[r²SCAN] hexagonal Zn-Ag compound ZnAg3 [P63/mmc], O_i× defect, 24-site supercell: largest shift of a host atom = 0.307 Å
[GGA-PBEsol] Co2PtNi9 [P4/mmm]: density of states within about 0.4 eV of the Fermi level = 1.407 states/eV per atom, spin polarisation near the Fermi level = -68.50 %, largest spin moment on one atom = 1.867 μB
[r²SCAN] AuSb2 [Pa-3], Li substituting for Au, 1 in 8: density of states within about 0.4 eV of the Fermi level = 0.382 states/eV per atom
[LDA (VWN)] Janus PtSSe [P3m1], sheet, 4 layers (remark: doubtful): density of states within about 0.2 eV of the Fermi level = 0.176 states/eV per atom
[HSE06@PBE] beta-TaNO [P21/c]: calculated band gap = 3.30 eV; vs measured: band gap = 2.37 eV (powder, optical)
[PBE+D3(BJ)] InGaS2 [R3m], sheet, 3 layers: mean distance to the nearest neighbour = 2.442 Å, height between the outermost atoms = 20.74 Å, mean spacing of the layers = 7.900 Å
[GGA-PBEsol] FePTe3, isolated sheet (remark: doubtful): work function = 4.79 eV
[LAK] trigonal lanthanum yttrium oxide (LaYO3) [P3m1], (11-20) face, d_slab = 7.6 Å: electron affinity = 1.19 eV
[r²SCAN] tetragonal SrC2 [I4/mmm], (110) surface, 5.8 Å film: surface energy = 0.41 J/m2
[LAK] Mg2SSe [R3m], neutral S vacancy (site 2 of 2), 32-atom cell, from the pure elements (remark: doubtful: it includes the strain energy of another functional's geometry): defect formation energy = 5.06 eV
[GGA-PBEsol] galena (PbS) [Fm-3m], (110) face, d_slab = 8.3 Å: mean distance to the nearest neighbour = 2.727 Å, distance between the film's outermost nuclei = 6.289 Å, shortest distance between two atoms = 2.723 Å
[r²SCAN] trigonal magnesium cadmium zinc sulfide (MgCd4ZnS6) [P3m1], Cu_i× defect, 36-site supercell: largest shift of a host atom = 0.190 Å
[GGA-PBE] ZrTaC2 [P4/mmm], (110) surface, 4.6 Å film: density of states within about 0.2 eV of the Fermi level = 0.312 states/eV per atom
[SCAN] orthorhombic SnGeSe2 [Pmc21], isolated sheet, layer number N = 1 (remark: doubtful): ionization energy = 4.90 eV
[HSE06@PBE] (11-20) hexagonal SiSn surface [P63mc], 8.5 Å layer with hydrogen surface passivation: electron affinity = 3.00 eV
[DFT-LDA] (10-10) L11 CuNi surface, d_slab = 5.6 Å: calculated band gap = 0.00 eV
[GGA-PBEsol] tetragonal Zn2SeS [P-4m2]: shear modulus (Hill average) = 30.91 GPa, Young's modulus (Hill average) = 81.05 GPa, elastic constant C11 = 121.9 GPa, elastic constant C12 = 34.22 GPa, elastic constant C13 = 58.60 GPa, elastic constant C33 = 97.52 GPa
[DFT-LDA] orthorhombic W-Mo compound W2Mo [Cmme]: density of states within about 0.2 eV of the Fermi level = 0.537 states/eV per atom
[HSEsol] CdHgSSe [P3m1], (11-20) surface, 8.6 Å film: calculated smallest direct gap = 1.944 eV
[PET-OMat-S+D3(BJ) (machine-learned potential)] rhombohedral indium gallium aluminum antimonide (InGa2Al2Sb5) [R3m] (remark: without LO-TO splitting): top optical phonon = 325 cm-1
[GGA-PBEsol] MgPb [P4/mmm]: density of states within about 0.2 eV of the Fermi level = 0.450 states/eV per atom, mean Fermi velocity = 11.94 10⁵ m/s
[GGA-PBE] cubic double perovskite MoFeBa2O6, W_Mo defect, 1 out of 4: substitution energy = -0.73 eV
[GGA-PBEsol] (001) orthorhombic NaO4Cl surface, d_slab = 3.6 Å: ionization energy = 7.42 eV
[GGA-PBE] ZnInAlO4 [R3m], (11-20) surface, 4.9 Å film: electron affinity = 4.46 eV
[MEAM (force field)] monoclinic Ni-Al compound Ni3Al4 [C2/m] (remark: doubtful: it relaxed to a cell whose proportions differ from the given one's by over 8%; without LO-TO splitting): top optical phonon = 399 cm-1
[GGA-PBE] rhombohedral Zr2Hf2CN3 [R-3m], V_C× defect, 32-site supercell: mean outward shift of the defect site's first shell of neighbours = 0.076 Å, largest shift of a host atom = 0.078 Å
[GGA-PBEsol] MgCd4HgSe4S2 [Cm]: mean electron mass = 0.08 m_e
[GGA-PBEsol] orthorhombic scandium gallium nitride (Sc2GaN3) [Cmc21], (100) face, d_slab = 5.4 Å: surface energy = 1.59 J/m2
[GGA-PBE] monoclinic InAl2Sc4YN8 [Pm]: volume = 11.4 Å³/atom
[PET-MAD-S 1.6+D3(BJ) (machine-learned potential)] rhombohedral indium aluminum nitride (InAl5N6) [R3]: energy of formation = -1.41 eV/atom
[r²SCAN] Sb2Ge3O9, Si_Ge defect in a sheet, 1 out of 6: lattice constant a = 7.212 Å, lattice constant b = 7.271 Å, height between the outermost atoms = 4.816 Å, mean distance from the doped site to its 4 nearest neighbours = 1.625 Å, change in area per atom = -0.662 %
[DFT-LDA] (110) CaF2-type NiSi2 surface, d_slab = 3.8 Å: density of states within about 0.2 eV of the Fermi level = 0.343 states/eV per atom